SnPt2Se6 [C2/m], sheet, 1 layer; PBE+D3(BJ); electron affinity: 4.40 eV
Cu, (001) film, roughly 11 angstroms thick; PBE; work function: 4.46 eV
Sc2InN3 [P-3m1], (10-10) surface, 11.2 Å film; rev-vdW-DF2 (remark: doubtful: it includes the strain energy of another functional's geometry); surface energy: 3.04 J/m2
delafossite CuInO2 [R-3m], Hg substituting for In, 1 in 7; r2SCAN; net spin moment of the cell: 1 μB; largest spin moment on one atom: 0.126 μB
IrCoSi2 [P21], (001) surface, 9.2 Å film; PET-OMat-S (machine-learned potential); surface energy: 1.43 J/m2
TeS3(111) slab [Im-3m, no. 229], 6.4 Å thick film; PBEsol; density of states within about 0.2 eV of the Fermi level: 0.832 states/eV per atom
pyrite-type RuTe2; WC; volume: 22.4 Å³/atom; vs measured: volume 21.75 Å³/atom (diffraction)
InGaO3 [R32, no. 155], Zn at the In position (ZnIn), on 1 of 8 sublattice sites; PBEsol; lattice constant a: 5.260 Å; lattice constant c: 13.88 Å; mean distance from the doped site to its 6 nearest neighbours: 2.137 Å; change in volume per atom: -1.137 %
AgCl, (001) film, about 11 Å thick, with Na for the outermost Ag; vdW-DF-cx; electron affinity: 2.96 eV
K3Sb [P63/mmc, no. 194]; PET-OMat-S (machine-learned potential); energy of formation: -0.41 eV/atom; vs measured: formation enthalpy -180 kJ/mol (298 K, thermochemical tables)
Al2Cu [P-3m1], (0001) surface, 12.4 Å film; PBE; mean distance to the nearest neighbour: 2.623 Å; distance between the film's outermost nuclei: 10.51 Å; shortest distance between two atoms: 2.601 Å
HfZrAs2Br2 [P2/m], sheet, 2 layers; PBE+D3(BJ); work function: 4.85 eV
beta-Li2SO4(001) slab [P21/c, no. 14], 7.9 Å thick film; SCAN (remark: doubtful: it includes the strain energy of another functional's geometry); surface energy: 0.32 J/m2
CoMn(10-10) slab [R-3m, no. 166], 4.9 Å thick film; MEAM (force field); surface energy: 1.77 J/m2
HfTaNbC3 [I4mm, no. 107]; PBEsol (remark: doubtful: it includes the strain energy of another functional's geometry); energy of formation: -0.78 eV/atom
SnPbSi4C5Ge [Cm, no. 8]; LAK (remark: doubtful: it includes the strain energy of another functional's geometry); energy of mixing from Sn2Si4C5Ge and Pb2Si4C5Ge in the Cm structure: 100.1 meV/atom
GeSi3(11-20) slab [P3m1, no. 156], 3.9 Å layer with hydrogen surface passivation; PBEsol; surface energy relative to the bulk and H2 molecules: 0.217 J/m²
monoclinic HfO2 [P21/c], (010) surface, 10.4 Å film; HSE03; electron affinity: 1.80 eV; vs measured: HfO2 (phase not stated): electron affinity 2.7 eV
HfCoNiSi2 [I-4m2], (100) surface, 5.5 Å film; PBEsol; net moment: 0.06 μB/atom
SnGeO4 [P-421m], (100) surface, 7.0 Å film; HSE06; ionization energy: 9.19 eV
TiMoN2 [P3m1, no. 156], neutral Mo vacancy (VMo) (site 2 of 2), 32-atom supercell; PBEsol; density of states within about 0.4 eV of the Fermi level: 0.492 states/eV per atom
WMo(100) slab [Cmmm, no. 65], 6.3 Å thick film; rVV10; density of states within about 0.2 eV of the Fermi level: 1.287 states/eV per atom
rock-salt BaO(001) slab [Fm-3m, no. 225], 11.0 Å thick film; HSE06@PBE; calculated smallest direct gap: 3.460 eV; vs measured: bulk BaO (NaCl type, Fm-3m): smallest direct gap 3.98 eV (single crystal, 2 K, direct gap at X point)
CdSnSb2 [R3m], (11-20) surface, 9.3 Å film; PBE (remark: doubtful: the gap is so narrow that the bands may be crossed or inverted); calculated smallest direct gap: 0.309 eV